Calculated properties

Within MACE-MPA-0 (machine-learned potential), NbW (Cmmm) is found to have a polycrystalline shear modulus in the Voigt-Reuss-Hill approximation of 92.75 GPa and an E<sub>VRH</sub> of 250.6 GPa.
Within HSE06, Pb1 Se1 Sn4 Te4 (I4mm) (remark: doubtful: the step to a band edge, which was taken from another method's bands, may not hold here) is found to have a computed smallest direct gap of 0.421 eV.
Al1 Si1 Ta6 (Pm-3) was studied in SevenNet-l3i5 (machine-learned potential), where its formation enthalpy equals -0.20 eV/atom.
Within LDA, PbHfS3 (Pm-3m) is found to have a cell volume per atom of 23.0 A^3/atom. In the lab, PbHfS3 (Pnma) shows a volume of 23.40 Å³/atom (diffraction).
Within PBE, a sheet of BSb is found to have an electron affinity of 4.18 eV.
Cu1 In2 Li1 Se4 (I-4) (-2.4% biaxial strain in the (001) plane) was studied in PBE (remark: without LO-TO splitting), where its ω<sub>max</sub>(Γ) equals 361 cm⁻¹.
Within PBEsol, Co3 Cu2 (P3m1) (-2% biaxial strain in the (0001) plane) is found to have a magnetic moment per atom of 0.94 μB per atom.
V3Ni5C2 (P4/mbm) was studied in PBE, where its a-axis length equals 8.234 Å and its cell length c equals 3.030 Å.
Cd1 Mg2 O4 Zn1 (Pm) was studied in r2SCAN, where its computed band gap equals 1.73 eV.
Ag1 Cs1 Mo1 S4 (F-43m) was studied in r2SCAN, where its formation enthalpy equals -0.64 eV/atom.
Si1 Sn3 (P3m1) was studied in SCAN, where its DOS near E<sub>F</sub> (about ±0.2 eV) equals 0.071 states/eV per atom.
Within HSEsol, Hf1 O4 Sn1 (Cmmm) is found to have a computed smallest direct gap of 3.742 eV.
Within PBE, TiCoGa5 (P4/mmm) (at 6 GPa) is found to have an a-axis length of 4.016 Å, a cell length c of 6.428 Å, a ρ of 7.294 g/cm^3, a ⟨d<sub>NN</sub>⟩ of 2.504 Å, a d<sub>min</sub>(Ga–first shell) of 2.399 Å and a distance from Ga to its farthest first-shell neighbor of 2.840 Å.
Within MACE-MPA-0 (machine-learned potential), C2 Si1 Ti1 (P3m1) is found to have a frequency of the lowest Γ-point optical mode (negative values denote imaginary frequencies) of 64.54 cm⁻¹.
W2MoGeSi5 (Cm) (+3% uniaxial strain along [001]) was studied in SevenNet-0 (machine-learned potential), where its cell volume per atom equals 14.1 A^3/atom.
Within PBE, Al3 In1 O6 (R3) (on the lattice of GaAl3O6) is found to have a B<sub>0</sub> of 265 GPa.